DFT results

trigonal Mg<sub>3</sub>Sb<sub>2</sub> (trimagnesium diantimonide) (No. 164) by HSE06 + spin-orbit coupling => intrinsic carrier conc. (T = 300 K) 8.6e+14 cm^-3, intrinsic carrier conc. (T = 600 K) 3.1e+17 cm^-3, intrinsic carrier conc. (T = 900 K) 3.1e+18 cm^-3
hexagonal lanthanum trichloride by r2SCAN+rVV10 (remark: without LO-TO splitting) => maximum zone-center phonon frequency (no LO-TO splitting) 258 1/cm [measured: highest zone-centre phonon 217 cm⁻¹ (Raman scattering)]